Relaxed structures from a DFT study of interstitial B in AlSb (F-43m)

They can include metastable forms and reference structures, such as a clean host or a free molecule. Learned potentials proposed many of the starting structures, and made any amorphous part.

A periodic cell (Al27BSb27, charge -3), relaxed in r2SCAN+rVV10 with forces of up to 0.14 eV/Å left:
55
Lattice="9.2372 0 -9.2372 0 9.2372 -9.2372 9.2372 9.2372 0" pbc="T T T"
Al 9.638 9.635 -18.039
Sb 14.393 14.349 -17.228
Sb 17.156 17.173 -16.888
Sb 12.143 12.153 -16.664
B 10.577 10.589 -16.457
Al 14.839 12.189 -15.653
Al 12.207 14.83 -15.689
Al 11.896 9.333 -15.426
Al 9.328 11.886 -15.412
Al 18.338 15.317 -15.352
Al 15.301 18.345 -15.352
Sb 16.695 13.669 -14.008
Sb 13.639 16.693 -14.022
Sb 10.665 7.62 -13.81
Sb 13.744 10.627 -13.767
Sb 7.596 10.679 -13.811
Sb 10.645 13.746 -13.804
Al 18.371 12.305 -12.382
Al 15.275 15.292 -12.411
Al 12.303 6.188 -12.349
Al 9.114 9.126 -12.251
Al 15.436 9.302 -12.253
Al 12.227 12.229 -12.271
Al 9.322 15.428 -12.256
Sb 10.739 4.643 -10.906
Sb 4.645 10.732 -10.898
Sb 7.557 7.548 -10.767
Sb 13.865 7.748 -10.814
Sb 7.76 13.876 -10.818
Sb 10.677 10.688 -10.716
Sb 13.795 13.786 -10.749
Sb 17.064 10.753 -10.64
Sb 10.766 17.071 -10.644
Al 6.178 3.068 -9.211
Al 9.186 6.056 -9.24
Al 3.067 6.167 -9.223
Al 6.062 9.17 -9.24
Al 12.277 9.163 -9.196
Al 9.153 12.277 -9.185
Sb 10.758 7.552 -7.685
Sb 7.545 10.744 -7.686
Sb 13.836 10.734 -7.685
Sb 10.722 13.851 -7.686
Sb 7.763 4.491 -7.589
Sb 4.488 7.755 -7.604
Al 6.156 6.155 -6.175
Al 9.176 9.17 -6.194
Al 12.276 12.287 -6.165
Sb 4.598 4.61 -4.633
Sb 7.684 7.679 -4.563
Sb 10.719 10.733 -4.65
Al 12.295 9.142 -3.157
Al 6.173 3.083 -3.097
Al 3.675 3.666 -0.494
Al 6.599 6.593 -0.227

A periodic cell (Al27BSb27, charge -2, atomic moments summing to 0.4 μB), relaxed in r2SCAN+rVV10 with forces of up to 0.12 eV/Å left:
55
Lattice="9.2372 0 -9.2372 0 9.2372 -9.2372 9.2372 9.2372 0" pbc="T T T"
Al 9.478 9.549 -18.06
Sb 14.19 13.996 -17.055
Sb 17.025 17.07 -16.883
B 10.429 10.652 -16.539
Al 11.932 9.533 -15.606
Al 12.113 14.917 -15.606
Al 9.216 6.162 -15.367
Al 9.163 11.81 -15.318
Al 15.261 18.316 -15.315
Sb 13.653 16.645 -13.967
Sb 10.734 7.825 -13.931
Sb 13.763 10.783 -13.946
Sb 10.571 13.696 -13.803
Sb 16.93 13.819 -13.842
Sb 7.499 10.614 -13.695
Al 12.268 18.301 -12.37
Al 15.428 9.362 -12.337
Al 12.273 12.295 -12.312
Al 15.337 15.356 -12.312
Al 9.151 9.12 -12.219
Al 6.081 12.298 -12.242
Al 9.251 15.409 -12.239
Sb 10.894 4.762 -11.074
Sb 13.913 7.764 -10.824
Sb 4.663 10.546 -10.849
Sb 10.753 10.707 -10.76
Sb 7.705 13.836 -10.766
Sb 7.732 7.474 -10.658
Sb 17.038 10.78 -10.668
Sb 13.819 13.809 -10.737
Sb 10.707 17.03 -10.63
Al 6.165 3.064 -9.193
Al 3.073 6.179 -9.222
Al 6.185 9.098 -9.195
Al 12.309 9.174 -9.221
Al 9.242 12.28 -9.22
Al 9.35 5.836 -9.145
Sb 11.151 3.367 -8.01
Sb 10.782 7.574 -7.71
Sb 7.719 10.697 -7.696
Sb 13.843 10.717 -7.67
Sb 10.763 13.852 -7.679
Sb 4.488 7.788 -7.621
Sb 7.697 4.479 -7.534
Al 6.114 6.17 -6.178
Al 9.252 9.129 -6.166
Al 6.181 12.272 -6.186
Al 12.301 12.282 -6.154
Sb 4.616 4.608 -4.63
Sb 7.674 7.681 -4.583
Sb 10.773 10.703 -4.632
Al 3.141 6.356 -3.281
Al 9.27 12.277 -3.081
Al 3.709 3.506 -0.62
Al 6.381 6.364 -0.061

A periodic cell (Al27BSb27, charge -3), relaxed in r2SCAN+rVV10 with forces of up to 0.12 eV/Å left:
55
Lattice="9.2372 0 -9.2372 0 9.2372 -9.2372 9.2372 9.2372 0" pbc="T T T"
Sb 14.008 13.957 -17.292
Sb 16.971 17.019 -17.032
Sb 10.822 10.824 -16.867
Al 15.34 18.366 -15.391
Al 12.637 14.73 -15.122
Al 12.511 9.637 -14.997
Sb 17.331 14.101 -14.056
Sb 14.278 12.684 -14.037
Sb 7.642 10.687 -13.856
Sb 10.873 7.881 -13.824
Sb 13.862 16.75 -13.847
Sb 10.663 13.701 -13.669
B 13.431 10.722 -13.474
Al 14.915 9.586 -12.535
Al 15.23 14.835 -12.504
Al 12.307 18.335 -12.358
Al 12.263 6.177 -12.304
Al 9.08 9.075 -12.24
Al 12.159 11.834 -12.232
Sb 7.495 7.388 -10.873
Sb 13.777 7.834 -10.857
Sb 16.78 10.859 -10.925
Sb 10.741 4.598 -10.784
Sb 4.584 10.68 -10.816
Sb 7.659 13.832 -10.823
Sb 10.688 16.943 -10.759
Sb 13.575 13.756 -10.705
Sb 10.55 10.585 -10.584
Al 9.199 0.185 -9.316
Al 6.099 9.067 -9.293
Al 3.035 6.216 -9.151
Al 9.2 6.152 -9.19
Al 9.117 12.297 -9.169
Al 15.272 12.322 -9.25
Al 12.171 9.052 -9.096
Sb 7.6 4.595 -7.681
Sb 7.724 10.546 -7.746
Sb 13.796 10.686 -7.693
Sb 10.768 13.836 -7.712
Sb 4.497 7.839 -7.551
Sb 10.89 7.35 -7.465
Al 6.764 12.744 -6.725
Al 0.281 6.435 -6.291
Al 6.098 6.201 -6.156
Al 12.287 12.266 -6.155
Al 9.169 3.074 -6.134
Al 9.269 9.04 -6.147
Sb 4.563 4.614 -4.615
Sb 7.501 7.822 -4.551
Sb 10.763 10.684 -4.63
Al 9.227 12.329 -3.173
Al 6.105 3.026 -3.104
Al 9.12 6.193 -3.117
Al 6.199 6.349 -0.246
Al 3.094 3.052 -0.046

A periodic cell (Al27BSb27, charge -1), relaxed in r2SCAN+rVV10 with forces of up to 0.17 eV/Å left:
55
Lattice="9.2372 0 -9.2372 0 9.2372 -9.2372 9.2372 9.2372 0" pbc="T T T"
Al 9.501 9.483 -18.084
Sb 14.091 13.952 -16.955
Sb 16.996 17.03 -16.897
B 10.479 10.62 -16.574
Al 11.961 9.463 -15.615
Al 12.164 15.128 -15.472
Al 9.236 11.836 -15.37
Al 18.44 15.387 -15.363
Al 15.291 18.358 -15.337
Sb 10.726 7.8 -13.919
Sb 13.755 10.723 -13.918
Sb 13.717 16.737 -13.908
Sb 7.557 10.649 -13.75
Sb 10.612 13.7 -13.834
Sb 16.913 13.805 -13.835
Al 12.253 18.346 -12.352
Al 15.424 9.313 -12.31
Al 6.118 12.288 -12.283
Al 12.282 12.282 -12.314
Al 15.337 15.333 -12.298
Al 9.249 15.39 -12.256
Al 9.156 9.146 -12.239
Sb 10.804 4.767 -11.029
Sb 4.692 10.563 -10.871
Sb 13.874 7.746 -10.796
Sb 10.737 10.727 -10.763
Sb 7.688 13.831 -10.761
Sb 7.69 7.535 -10.691
Sb 17.033 10.739 -10.653
Sb 13.825 13.791 -10.738
Sb 10.725 16.999 -10.65
Al 6.175 3.054 -9.195
Al 9.262 5.961 -9.161
Al 3.08 6.159 -9.226
Al 6.172 9.126 -9.18
Al 12.295 9.21 -9.221
Al 9.232 12.29 -9.212
Sb 11.23 3.271 -8.115
Sb 10.768 7.611 -7.712
Sb 7.712 10.709 -7.688
Sb 13.839 10.735 -7.67
Sb 10.756 13.857 -7.678
Sb 7.719 4.476 -7.551
Sb 4.51 7.755 -7.631
Al 6.133 6.151 -6.166
Al 9.238 9.146 -6.153
Al 12.295 12.295 -6.155
Al 6.165 12.218 -6.139
Sb 4.608 4.603 -4.618
Sb 7.678 7.671 -4.582
Sb 10.767 10.719 -4.633
Al 3.123 6.325 -3.242
Al 9.237 12.242 -3.074
Al 3.775 3.575 -0.737
Al 6.295 6.304 -0.045

A periodic cell (Al27BSb27, atomic moments summing to 0.4 μB), relaxed in r2SCAN+rVV10 with forces of up to 0.16 eV/Å left:
55
Lattice="9.2372 0 -9.2372 0 9.2372 -9.2372 9.2372 9.2372 0" pbc="T T T"
Al 9.471 9.474 -18.127
Sb 14.037 13.917 -16.899
Sb 16.99 16.999 -16.896
B 10.543 10.638 -16.674
Al 11.977 9.462 -15.617
Al 9.257 11.893 -15.41
Al 12.205 15.238 -15.384
Al 18.44 15.366 -15.363
Al 15.303 18.364 -15.361
Sb 10.737 7.759 -13.913
Sb 13.743 10.709 -13.903
Sb 7.637 10.607 -13.8
Sb 10.635 13.725 -13.834
Sb 16.9 13.81 -13.83
Sb 13.762 16.798 -13.849
Al 6.209 12.284 -12.364
Al 15.398 9.275 -12.311
Al 12.284 12.281 -12.309
Al 15.348 15.333 -12.274
Al 9.244 15.405 -12.255
Al 12.246 18.386 -12.329
Al 9.194 9.123 -12.23
Sb 10.743 4.694 -10.986
Sb 4.761 10.591 -10.919
Sb 13.855 7.716 -10.779
Sb 10.742 10.727 -10.761
Sb 7.697 13.824 -10.765
Sb 7.684 7.558 -10.685
Sb 16.989 10.718 -10.662
Sb 13.816 13.8 -10.739
Sb 10.73 17.002 -10.653
Al 3.072 6.158 -9.224
Al 6.169 9.144 -9.169
Al 12.289 9.206 -9.216
Al 9.238 12.285 -9.211
Al 15.387 12.283 -9.208
Al 9.229 5.992 -9.142
Sb 11.16 3.415 -8.085
Sb 10.769 7.614 -7.7
Sb 7.717 10.714 -7.684
Sb 13.834 10.731 -7.671
Sb 10.757 13.851 -7.679
Sb 7.683 4.483 -7.565
Sb 4.502 7.761 -7.642
Al 6.11 6.163 -6.164
Al 12.29 12.287 -6.16
Al 9.225 9.14 -6.149
Al 6.165 12.187 -6.113
Sb 4.614 4.583 -4.624
Sb 7.666 7.662 -4.584
Sb 10.761 10.715 -4.643
Al 3.128 6.266 -3.206
Al 9.191 12.193 -3.094
Al 3.824 3.59 -0.764
Al 6.271 6.264 -0.043

A periodic cell (Al27BSb27, atomic moments summing to 0.4 μB), relaxed in r2SCAN+rVV10 with forces of up to 0.19 eV/Å left:
55
Lattice="9.2372 0 -9.2372 0 9.2372 -9.2372 9.2372 9.2372 0" pbc="T T T"
Al 15.411 15.415 -18.397
Sb 10.572 10.602 -17.14
Sb 13.792 13.805 -16.936
Sb 17.023 17.094 -16.901
Al 12.252 9.241 -15.458
Al 9.241 6.169 -15.384
Al 15.369 12.314 -15.39
Al 12.306 15.371 -15.404
Sb 13.842 10.758 -13.863
Sb 10.778 13.804 -13.914
Sb 16.927 13.844 -13.854
Sb 13.852 16.901 -13.857
Sb 10.783 7.709 -13.845
Sb 7.689 10.796 -13.84
Al 6.165 6.15 -12.308
Al 12.33 6.179 -12.3
Al 3.118 9.248 -12.34
Al 9.235 9.248 -12.313
Al 15.435 9.256 -12.274
Al 6.175 12.349 -12.298
Al 12.319 12.313 -12.336
Al 9.316 15.413 -12.299
Sb 10.78 4.635 -10.785
Sb 7.693 7.709 -10.779
Sb 4.633 10.794 -10.785
Sb 10.779 10.79 -10.778
Sb 13.856 13.844 -10.781
Sb 13.853 7.716 -10.732
Sb 7.728 13.878 -10.745
Sb 10.809 17.091 -10.681
Sb 17.072 10.775 -10.626
Al 6.151 3.074 -9.201
Al 3.089 6.167 -9.231
Al 9.227 6.159 -9.245
Al 6.159 9.249 -9.236
Al 12.291 9.248 -9.219
Al 9.25 12.31 -9.219
Sb 7.688 4.635 -7.691
Sb 4.628 7.709 -7.689
Sb 10.767 7.689 -7.7
Sb 7.691 10.791 -7.69
Sb 13.837 10.781 -7.675
Sb 10.78 13.873 -7.69
Al 9.213 3.009 -6.234
Al 9.251 9.25 -6.178
Al 6.129 0.014 -6.115
Al 3.088 3.109 -6.142
Al 6.172 6.179 -6.141
Sb 4.633 4.646 -4.602
Sb 7.741 7.715 -4.617
Sb 10.793 10.782 -4.628
Al 0.028 3.072 -3.076
Al 7.928 7.876 -1.31
Al 3.001 3.007 -0.025
B 9.197 9.196 -0.027

A periodic cell (Al64BSb64, charge -3), relaxed in r2SCAN+rVV10 with forces of up to 0.11 eV/Å left:
129
Lattice="-12.3163 0 12.3163 0 12.3163 12.3163 -12.3163 12.3163 0" pbc="T T T"
Al -6.131 3.08 3.082
Al -9.238 6.187 3.081
Al -9.648 12.431 3.064
Al -12.197 14.979 3.068
Sb -4.584 4.636 4.61
Sb -7.683 7.732 4.611
Sb -10.827 10.708 4.707
Sb -13.926 13.807 4.71
Al -9.22 3.099 6.147
Al -6.115 6.202 6.13
Al -12.33 6.166 6.173
Al -9.217 9.257 6.176
Al -18.467 12.305 6.171
Al -12.37 12.262 6.217
Al -15.379 15.417 6.177
Al -9.265 15.364 6.188
Sb -7.661 4.659 7.661
Sb -10.775 7.739 7.676
Sb -4.574 7.744 7.682
Sb -7.681 10.816 7.702
Sb -10.811 13.823 7.74
Sb -16.896 13.858 7.676
Sb -13.819 16.951 7.702
Sb -13.905 10.729 7.758
Al -6.077 3.122 9.168
Al -9.197 6.242 9.169
Al -2.974 6.23 9.197
Al -6.089 9.341 9.198
Al -12.336 9.201 9.275
Al -15.434 12.297 9.274
Al -9.255 12.298 9.268
Al -12.338 15.378 9.269
Sb -10.754 4.717 10.642
Sb -19.913 13.877 10.638
Sb -7.635 7.81 10.685
Sb -16.82 16.996 10.682
Sb -13.876 7.638 10.794
Sb -10.781 10.738 10.816
Sb -16.996 10.757 10.794
Sb -4.541 10.847 10.775
Sb -7.692 13.847 10.789
Sb -13.898 13.852 10.815
Sb -10.787 16.939 10.79
Sb -13.787 20.095 10.776
Al -8.655 3.659 11.842
Al -5.737 6.577 12.061
Al -15.316 3.092 12.339
Al -12.308 6.093 12.331
Al -18.459 6.17 12.331
Al -15.412 9.222 12.306
Al -9.216 9.188 12.343
Al -21.538 9.314 12.336
Al -18.54 12.326 12.332
Al -12.335 12.301 12.332
Al -6.127 12.326 12.335
Al -15.448 15.416 12.345
Al -9.234 15.398 12.321
Al -12.308 18.506 12.335
Al -15.204 21.747 12.332
Al -24.283 12.661 12.768
Sb -19.504 17.443 13.56
Sb -13.719 4.492 13.943
Sb -10.73 7.582 13.856
Sb -16.926 7.703 13.897
Sb -13.874 10.757 13.874
Sb -7.672 10.758 13.858
Sb -20.136 10.907 13.944
Sb -17.048 13.9 13.86
Sb -10.779 13.854 13.861
Sb -4.576 13.858 13.872
Sb -7.694 16.94 13.87
Sb -13.877 16.959 13.858
Sb -10.776 20.058 13.871
Sb -16.713 20.237 13.872
Sb -13.706 23.241 13.889
Sb -21.76 15.185 14.108
B -23.334 13.615 14.342
Al -19.009 15.302 15.116
Al -21.643 17.94 15.119
Al -15.306 6.119 15.371
Al -12.276 9.178 15.365
Al -18.51 9.321 15.372
Al -9.227 12.3 15.39
Al -15.452 12.354 15.366
Al -12.333 15.407 15.39
Al -15.495 18.417 15.421
Al -18.531 21.457 15.422
Al -12.363 21.544 15.445
Al -15.403 24.587 15.444
Sb -17.138 16.788 16.777
Sb -20.155 19.811 16.78
Sb -10.765 10.749 16.922
Sb -13.887 13.873 16.921
Sb -7.684 13.854 16.932
Sb -10.78 16.951 16.932
Sb -13.915 19.961 16.939
Sb -16.985 23.037 16.939
Sb -13.824 7.691 16.953
Sb -16.941 10.809 16.953
Sb -20.112 13.746 16.987
Sb -23.201 16.834 16.991
Al -12.31 12.328 18.437
Al -15.48 15.456 18.4
Al -18.517 18.428 18.375
Al -21.494 21.471 18.399
Al -15.351 9.281 18.458
Al -18.466 12.366 18.513
Al -24.583 18.481 18.514
Al -15.432 21.517 18.494
Sb -13.819 10.816 20.034
Sb -16.881 13.88 20.049
Sb -10.768 13.864 19.984
Sb -20.023 16.925 20.017
Sb -13.881 16.913 19.992
Sb -16.995 19.953 19.981
Sb -23.067 20.068 20.047
Sb -20.033 23.068 19.992
Al -9.237 12.323 21.542
Al -12.309 15.394 21.544
Al -15.426 18.452 21.536
Al -18.496 21.522 21.536
Al -15.271 12.416 21.619
Al -18.472 15.402 21.559
Al -21.547 18.475 21.558
Al -24.535 21.677 21.616
Sb -16.923 16.915 23.127
Sb -20.031 20.021 23.126
Sb -13.678 13.853 23.233
Sb -23.096 23.267 23.23

A periodic cell (Al64BSb64, charge -2, atomic moments summing to 0.4 μB), relaxed in r2SCAN+rVV10:
129
Lattice="-12.3163 0 12.3163 0 12.3163 12.3163 -12.3163 12.3163 0" pbc="T T T"
Al -3.07 3.085 0.032
Al -6.174 6.172 0.015
Al -9.678 12.584 2.913
Al -9.257 6.188 3.078
Al -12.357 9.262 3.118
Al -12.41 14.91 3.173
Sb -4.632 4.633 4.614
Sb -7.712 7.744 4.601
Sb -10.807 10.831 4.603
Sb -14.062 13.719 4.809
Al -6.152 6.204 6.122
Al -9.249 9.333 6.098
Al -9.237 3.088 6.154
Al -3.139 3.109 6.211
Al -12.326 6.168 6.173
Al -12.376 12.237 6.228
Al -9.277 15.399 6.154
Al -12.316 18.476 6.182
Sb -10.794 7.812 7.612
Sb -7.671 4.649 7.657
Sb -4.612 7.729 7.688
Sb -7.696 10.843 7.658
Sb -16.944 13.841 7.698
Sb -10.806 13.831 7.702
Sb -13.865 16.945 7.714
Sb -13.9 10.704 7.779
Al -9.178 6.333 9.067
Al -12.285 3.073 9.246
Al -6.119 3.099 9.187
Al -3.05 6.202 9.228
Al -6.128 9.331 9.196
Al -9.264 12.307 9.247
Al -12.329 15.383 9.242
Al -6.173 15.399 9.248
Al -9.258 18.485 9.246
Al -15.404 6.138 9.266
Al -12.354 9.163 9.306
Al -15.431 12.296 9.267
Sb -10.668 4.764 10.53
Sb -19.877 13.736 10.622
Sb -7.653 7.775 10.721
Sb -16.895 16.959 10.74
Sb -16.943 10.727 10.807
Sb -10.787 10.74 10.79
Sb -4.585 10.841 10.764
Sb -13.867 13.839 10.786
Sb -7.714 13.845 10.788
Sb -10.799 16.938 10.787
Sb -13.844 20.062 10.785
Sb -13.808 7.553 10.864
Al -8.686 3.449 11.773
Al -5.961 6.36 12.228
Al -15.372 9.169 12.307
Al -9.249 9.192 12.329
Al -21.574 9.312 12.327
Al -3.014 9.344 12.325
Al -12.323 12.292 12.325
Al -6.168 12.309 12.336
Al -15.397 15.402 12.313
Al -9.249 15.398 12.323
Al -12.318 18.506 12.329
Al -12.23 5.908 12.402
Al -18.486 12.267 12.355
Al -24.463 12.598 12.751
Sb -10.407 3.246 13.607
Sb -19.718 17.097 13.715
Sb -10.773 7.606 13.847
Sb -16.927 13.841 13.843
Sb -16.974 7.73 13.883
Sb -13.85 10.732 13.858
Sb -7.711 10.745 13.863
Sb -20.174 10.927 13.921
Sb -10.789 13.85 13.861
Sb -4.623 13.836 13.877
Sb -13.864 16.95 13.856
Sb -7.715 16.94 13.873
Sb -16.843 20.143 13.871
Sb -10.795 20.058 13.87
Sb -13.832 23.158 13.884
Sb -13.842 4.476 13.996
B -23.547 13.632 14.312
Al -21.715 18.09 15.224
Al -15.398 6.147 15.375
Al -12.299 9.174 15.384
Al -18.552 9.337 15.358
Al -15.389 12.299 15.382
Al -9.251 12.293 15.396
Al -18.488 15.39 15.353
Al -12.326 15.401 15.398
Al -6.165 15.386 15.4
Al -15.419 18.481 15.397
Al -18.571 21.456 15.434
Al -15.479 24.546 15.447
Sb -20.147 13.883 16.812
Sb -20.157 19.817 16.83
Sb -13.874 7.694 16.948
Sb -10.776 10.735 16.931
Sb -16.966 10.812 16.934
Sb -7.711 13.843 16.936
Sb -13.862 13.85 16.932
Sb -16.962 16.925 16.924
Sb -10.785 16.948 16.939
Sb -23.27 16.788 16.965
Sb -13.883 20.003 16.953
Sb -17.033 23.009 16.967
Al -18.535 12.416 18.396
Al -21.535 21.463 18.426
Al -15.396 9.278 18.466
Al -12.307 12.304 18.461
Al -15.399 15.414 18.47
Al -18.534 18.461 18.452
Al -15.438 21.52 18.507
Al -18.509 24.611 18.499
Sb -13.858 10.811 20.032
Sb -10.77 13.846 20
Sb -16.94 13.875 20.011
Sb -20.047 16.921 20.028
Sb -13.85 16.925 20.032
Sb -16.972 19.963 20.026
Sb -20.05 23.037 20.004
Sb -23.119 20.054 20.052
Al -21.601 24.575 21.548
Al -12.286 9.339 21.625
Al -15.325 12.411 21.599
Al -18.494 21.525 21.564
Sb -16.955 16.923 23.124
Sb -20.054 20.028 23.125
Sb -13.743 13.876 23.213
Sb -23.166 23.247 23.246

A periodic cell (Al27BSb27, charge -3), relaxed in r2SCAN+rVV10 with forces of up to 0.19 eV/Å left:
55
Lattice="9.2372 0 -9.2372 0 9.2372 -9.2372 9.2372 9.2372 0" pbc="T T T"
Sb 10.773 10.765 -16.922
Sb 13.74 13.964 -16.869
Sb 16.967 16.856 -16.942
Al 9.221 12.318 -15.374
Al 15.31 12.333 -15.388
Al 15.433 18.432 -15.416
Sb 10.754 14.024 -14.008
Sb 10.774 7.617 -13.869
Sb 13.858 10.748 -13.864
Sb 13.827 16.919 -13.923
Sb 7.723 10.729 -13.839
Sb 16.914 13.838 -13.82
Al 12.468 12.62 -12.631
Al 6.254 6.286 -12.274
Al 9.342 9.242 -12.271
Al 15.356 9.194 -12.271
Al 6.165 12.268 -12.279
Al 12.328 18.453 -12.322
Al 9.179 15.218 -12.203
Sb 10.977 11.073 -11.227
Sb 13.928 7.487 -10.854
Sb 16.958 10.747 -10.786
Sb 13.944 13.915 -10.813
Sb 10.777 16.862 -10.786
Sb 10.703 4.681 -10.653
Sb 4.616 10.724 -10.722
Sb 7.844 7.733 -10.643
Sb 7.82 13.547 -10.586
Al 12.788 9.624 -9.877
Al 6.276 3.146 -9.253
Al 12.326 3.1 -9.226
Al 6.224 15.23 -9.223
Al 12.307 15.312 -9.229
Al 9.26 18.425 -9.237
Al 6.195 9.231 -9.144
Al 9.449 11.718 -9.077
Al 9.415 6.39 -8.803
Sb 10.648 9.315 -8.543
Sb 14.031 10.771 -7.818
Sb 10.748 13.705 -7.758
Sb 7.708 4.655 -7.671
Sb 4.606 7.619 -7.675
Sb 7.65 10.646 -7.432
B 10.411 7.477 -7.309
Al 11.981 6.506 -6.398
Al 12.208 12.011 -6.308
Al 3.069 9.189 -6.157
Al 9.26 15.274 -6.178
Al 6.063 6.014 -6.081
Al 9.257 8.7 -6.08
Sb 4.492 4.375 -4.673
Sb 10.665 10.599 -4.648
Sb 7.566 7.515 -4.454
Al 0.048 3.058 -3.067
Al 3.04 6.003 -3.114

A periodic cell (Al27BSb27, charge -2, atomic moments summing to 0.4 μB), relaxed in r2SCAN+rVV10 with forces of up to 0.13 eV/Å left:
55
Lattice="9.2372 0 -9.2372 0 9.2372 -9.2372 9.2372 9.2372 0" pbc="T T T"
Al 9.186 9.255 -18.403
Al 12.267 12.302 -18.359
Sb 13.972 13.841 -17.003
Sb 16.868 16.882 -16.965
Sb 10.699 10.789 -16.823
Al 9.199 6.177 -15.368
Al 12.259 9.239 -15.295
Al 6.229 9.287 -15.335
Al 15.301 12.292 -15.283
Al 9.212 12.382 -15.239
Sb 11.045 13.992 -14.112
Sb 10.711 7.698 -13.763
Sb 16.885 13.872 -13.798
Sb 13.882 17.001 -13.824
Sb 13.731 10.816 -13.71
Sb 7.629 10.887 -13.681
Al 3.097 9.279 -12.257
Al 9.206 3.117 -12.244
Al 6.113 6.178 -12.249
Al 12.315 6.182 -12.249
Al 9.207 9.289 -12.222
Al 15.325 9.271 -12.229
Al 12.085 12.391 -12.225
Al 6.225 12.456 -11.803
Sb 8.907 13.614 -11.793
Sb 10.759 4.639 -10.69
Sb 13.918 7.63 -10.674
Sb 7.647 7.719 -10.692
Sb 4.554 10.746 -10.651
Sb 16.893 10.813 -10.711
Sb 13.778 13.862 -10.734
Sb 10.806 17.033 -10.703
Sb 10.656 10.832 -10.594
B 7.297 13.471 -10.277
Al 6.376 15.104 -9.436
Al 6.094 3.103 -9.165
Al 9.205 6.181 -9.159
Al 12.304 9.231 -9.233
Al 8.75 12.391 -9.198
Al 12.197 15.337 -9.171
Al 6.059 9.183 -9.103
Sb 10.775 7.735 -7.654
Sb 10.621 13.769 -7.684
Sb 7.662 4.631 -7.616
Sb 4.508 7.622 -7.589
Sb 13.821 10.776 -7.623
Sb 7.588 10.705 -7.54
Al 12.557 6.258 -6.347
Al 3.05 3.115 -6.084
Al 9.219 9.257 -6.103
Al 6.094 6.11 -6.041
Sb 7.593 7.807 -4.628
Sb 10.747 10.795 -4.542
Sb 4.65 4.551 -4.425
Al 9.619 6.6 -3.499

A periodic cell (Al27BSb27, charge -2, net moment 1 μB), relaxed in HSE06 with forces of up to 0.16 eV/Å left:
55
Lattice="9.2372 0 -9.2372 0 9.2372 -9.2372 9.2372 9.2372 0" pbc="T T T"
Al 9.47 9.549 -18.058
Sb 14.18 13.996 -17.056
Sb 17.021 17.065 -16.888
B 10.42 10.645 -16.533
Al 11.929 9.532 -15.6
Al 12.117 14.931 -15.601
Al 9.214 6.167 -15.366
Al 9.159 11.807 -15.313
Al 15.269 18.318 -15.315
Sb 13.666 16.652 -13.964
Sb 10.74 7.82 -13.928
Sb 13.765 10.782 -13.942
Sb 10.575 13.694 -13.813
Sb 16.927 13.822 -13.844
Sb 7.502 10.614 -13.692
Al 12.275 18.301 -12.366
Al 15.43 9.36 -12.338
Al 6.094 12.306 -12.256
Al 12.271 12.296 -12.315
Al 15.338 15.355 -12.309
Al 9.152 9.115 -12.224
Al 9.257 15.409 -12.247
Sb 10.892 4.756 -11.063
Sb 4.679 10.563 -10.862
Sb 13.911 7.766 -10.824
Sb 10.751 10.707 -10.765
Sb 7.711 13.839 -10.765
Sb 7.73 7.477 -10.661
Sb 17.032 10.783 -10.668
Sb 13.818 13.807 -10.739
Sb 10.706 17.03 -10.63
Al 6.166 3.069 -9.192
Al 3.075 6.181 -9.225
Al 6.18 9.097 -9.198
Al 12.306 9.175 -9.222
Al 9.245 12.279 -9.218
Al 9.347 5.844 -9.146
Sb 11.145 3.353 -7.997
Sb 10.779 7.576 -7.711
Sb 7.717 10.697 -7.699
Sb 13.849 10.714 -7.674
Sb 10.763 13.858 -7.678
Sb 4.487 7.787 -7.617
Sb 7.71 4.474 -7.537
Al 6.12 6.165 -6.186
Al 9.252 9.131 -6.165
Al 6.178 12.273 -6.186
Al 12.304 12.28 -6.16
Sb 4.613 4.613 -4.633
Sb 7.674 7.678 -4.587
Sb 10.779 10.705 -4.629
Al 3.136 6.349 -3.271
Al 9.266 12.277 -3.082
Al 3.689 3.491 -0.6
Al 6.375 6.359 -0.061

A periodic cell (Al27BSb27, charge -3), relaxed in HSE06 with forces of up to 0.12 eV/Å left:
55
Lattice="9.2372 0 -9.2372 0 9.2372 -9.2372 9.2372 9.2372 0" pbc="T T T"
Al 9.629 9.626 -18.029
Sb 14.384 14.345 -17.229
Sb 17.147 17.165 -16.887
Sb 12.133 12.139 -16.658
B 10.573 10.583 -16.449
Al 14.837 12.186 -15.666
Al 12.202 14.827 -15.699
Al 11.896 9.329 -15.418
Al 9.328 11.886 -15.408
Al 18.335 15.317 -15.351
Al 15.302 18.342 -15.349
Sb 16.692 13.675 -14.012
Sb 13.647 16.687 -14.024
Sb 10.665 7.615 -13.811
Sb 13.743 10.639 -13.775
Sb 7.597 10.68 -13.813
Sb 10.655 13.746 -13.806
Al 12.306 6.188 -12.352
Al 18.368 12.314 -12.383
Al 15.282 15.293 -12.407
Al 12.305 18.376 -12.395
Al 9.117 9.127 -12.256
Al 15.435 9.309 -12.256
Al 12.23 12.232 -12.268
Al 9.327 15.426 -12.255
Sb 10.746 4.648 -10.906
Sb 4.647 10.74 -10.894
Sb 7.564 7.554 -10.766
Sb 13.868 7.748 -10.816
Sb 7.753 13.881 -10.818
Sb 10.679 10.688 -10.715
Sb 13.795 13.792 -10.745
Sb 17.067 10.754 -10.642
Sb 10.767 17.075 -10.645
Al 6.179 3.067 -9.214
Al 9.186 6.055 -9.239
Al 3.063 6.17 -9.221
Al 6.061 9.169 -9.239
Al 12.28 9.162 -9.198
Al 9.153 12.281 -9.19
Sb 10.756 7.554 -7.689
Sb 7.548 10.745 -7.693
Sb 13.841 10.732 -7.685
Sb 10.721 13.852 -7.683
Sb 7.762 4.488 -7.59
Sb 4.484 7.757 -7.603
Al 6.16 6.16 -6.182
Al 9.173 9.17 -6.195
Al 12.277 12.284 -6.165
Sb 4.604 4.615 -4.639
Sb 7.685 7.678 -4.559
Sb 10.718 10.732 -4.644
Al 6.173 3.082 -3.101
Al 3.663 3.657 -0.478
Al 6.59 6.586 -0.22
